Computed values

MgBe2H6 [C2/m] was studied in HSE06, where its calculated direct gap E_g^dir equals 3.41 eV, its density equals 1.08 g/cc and its signed distance to the hull of all other phases (positive above) equals 55 meV atom⁻¹.
ordered Na₀.₅Li₀.₅Cl [P4/nmm] was studied in r²SCAN0, where its calculated direct gap E_g^dir equals 7.34 eV, its density equals 1.91 g/cc and its signed distance to the hull of all other phases (positive above) equals 76 meV atom⁻¹.
thorium nitride chloride [P4/nmm] was studied in HSE06, where its calculated direct gap E_g^dir equals 3.99 eV.
SiPH₆I [R3m] was studied in r²SCAN+D4, where its calculated direct gap E_g^dir equals 4.97 eV.
SrRu₂O₆ [P3̄1m] was studied in r2SCAN, where its calculated direct gap E_g^dir equals 1.19 eV. Experiment gives it a band gap of 0.4 eV (single crystal, 10 K, Ru L3 RIXS).
Within r2SCAN, Na₂Ge₃As₂O₁₂ [R3̄] is found to have a calculated direct gap E_g^dir of 2.86 eV.
Cr₂VO₆ [Pna2₁] was studied in r²SCAN+U+rVV10, where its calculated direct gap E_g^dir equals 0.10 eV.
LuAgSe₂ [I4₁md] was studied in HSE06, where its calculated direct gap E_g^dir equals 2.74 eV.
Within r²SCAN0, TlPF6 [R-3m] is found to have a calculated direct gap E_g^dir of 8.56 eV, a density of 4.81 g/cc and a signed distance to the hull of all other phases (positive above) of -155 meV atom⁻¹. As measured, TlPF6 (phase not stated) has a density of 4.6 g/cm³ (298 K).
Within HSE06, potassium scandium tungstate [C2/m] is found to have a calculated direct gap E_g^dir of 4.76 eV.
NaBO2 [Cmc21] was studied in HSE06, where its calculated direct gap E_g^dir equals 5.91 eV and its density equals 2.07 g/cc. In experiments on NaBO2 (R-3c), the density is 2464 kg/m³, or 2.464 g/cm³ (298 K).
Within HSE06, KMnF₅ [P4/mmm] is found to have a calculated direct gap E_g^dir of 3.77 eV.
Within PBE, La₂CoSnO₆ [P2₁/c] is found to have a calculated direct gap E_g^dir of 0.59 eV.
Within HSE06, BeSbO₂F [P2₁] is found to have a calculated direct gap E_g^dir of 5.19 eV.
Co₂TcO₄ [Imma] was studied in r²SCAN+U, where its calculated direct gap E_g^dir equals 1.50 eV.
Within PBE, CsGdO₂ [P6₃/mmc] is found to have a calculated direct gap E_g^dir of 2.76 eV.
chromium(II) orthosilicate [I4₁/amd] was studied in r²SCAN+rVV10, where its calculated direct gap E_g^dir equals 0.76 eV.
tungsten oxytetrabromide [I4] was studied in PBE, where its calculated direct gap E_g^dir equals 1.27 eV.
Within HSE06, Na₃GaTeO₆ [C2] is found to have a calculated direct gap E_g^dir of 4.60 eV.
Within r²SCAN+rVV10, CsSb₂S₄ [P1̄] is found to have a calculated direct gap E_g^dir of 1.83 eV.
Within HSE06, NaCu₃S₂ [C2/m] is found to have a calculated direct gap E_g^dir of 1.53 eV.
Within HSEsol, Ba2ZrSnO6 [P4/mmm] is found to have a calculated direct gap E_g^dir of 4.57 eV and a density of 6.87 g/cc. In experiments on BaZr0.5Sn0.5O3 (alloy, Pm-3m), the band gap is 4.2 eV (UV-vis diffuse reflectance at room temperature).
tin(II) chloride fluoride [Pnma] was studied in r²SCAN+rVV10, where its calculated direct gap E_g^dir equals 3.63 eV.
boron thiophosphate [I4̄] was studied in r²SCANh, where its calculated direct gap E_g^dir equals 3.51 eV, its density equals 2.47 g/cc and its signed distance to the hull of all other phases (positive above) equals 24 meV atom⁻¹. Experiment gives BPS4 (alloy, Ibam) a band gap of 3.3 eV (UV-vis-NIR spectroscopy). Experiment gives BPS4 (α, orthorhombic, I222) a density of 2.12 g/cm³ (calculated from measured lattice parameters, X-ray).